PBE+U gives triclinic KNiGa3O6 in P-1 a net magnetic moment μ of 0.18 Bohr magnetons per atom.
PET-OMAD-S (machine-learned potential) gives tetragonal In5AlN6 in P-4m2 an atomic volume of 14.6 Å³/atom.
Experiment gives ScNbO4 (P2/c) an optical gap of 4.8 eV (from a fit with excitons, not a Tauc plot, at room temperature, by diffuse reflectance, on a powder). HSE06 gives orthorhombic ScNbO4 in Cmmm ([001]–[100] shear strain: +4.5%) a calculated direct gap E_g,dir of 3.554 eV.
LAK predicts that trigonal ordered Sn0.75Si1.25C in P3m1 (remark: doubtful: it includes the strain energy of another functional's geometry) has a ΔE_f of 0.66 eV/atom.
PBEsol gives cubic ordered Mg0.5Zn0.5In2O4 in F-43m (remark: doubtful) a directional harmonic mean hole mass ⟨1/m_h*⟩⁻¹ of 1.625 m₀.
PBEsol+U predicts that a two-dimensional crystal of ordered W0.5Mo0.5O3 (+1.5% uniaxial strain along the shortest lattice vector) has a calculated direct gap E_g,dir of 2.267 eV.
PBEsol gives L12 PdAu3 in Pm-3m (uniaxial strain ∥ [001]: -1.5%) a wavenumber of the lowest-lying optical phonon at the Brillouin zone centre (negative if imaginary) of 94.06 cm-1.
PBEsol predicts that orthorhombic ordered Ga0.75Al0.25Sb0.5As0.5 in Pmm2 (+3% isotropic strain within the (100) plane) has an atomic volume of 26.9 Å³/atom.
r2SCAN predicts that marcasite-type OsP2 in Pnnm (uniaxial strain ∥ [010]: -0.8%) (remark: doubtful) has a direction-averaged optical dielectric constant of 16.20 and a polarization-averaged long-wavelength refractive index of 4.025.
PBEsol gives In3GaAl2Sb6 in P3m1 an atomic volume of 31.6 Å³/atom.
PBE predicts that orthorhombic CaCO3 in Pnma (+2% isotropic strain within the (010) plane) has a longest C–neighbour distance in the first coordination sphere of 1.303 Å and an ε_zz (z normal to the (010) plane) of -1.410 %.
PBEsol predicts that orthorhombic CsRbSiBrI5 in Imm2 (under biaxial strain of +2.4% in the (001) plane, other dimensions fixed) (remark: doubtful) has a directional harmonic mean hole mass ⟨1/m_h*⟩⁻¹ of 0.875 m₀.
PBE predicts that tetragonal ordered SrZr0.5Ti0.5O3 in P4mm (remark: doubtful: it includes the strain energy of another functional's geometry) has a ΔE_f of -3.16 eV/atom.
PBEsol predicts that tetragonal PrBi2O4I in P4/mmm (P = 16 GPa) has a volumetric change of -15.09 %.
LDA gives CoCu3Al3 in R3m (+2.4% biaxial strain in the (0001) plane, other dimensions held) a mean density of states in a window of roughly ±0.2 eV centred on E_F of 0.522 states/eV per atom, a spin polarisation in the vicinity of the Fermi level of -12.03 % and a largest atomic spin magnetic moment of 0.494 μB.
HSE06 gives a two-dimensional crystal of BiSbSe3 (biaxially strained in plane by +4%) (remark: doubtful) an ionization energy of 6.20 eV.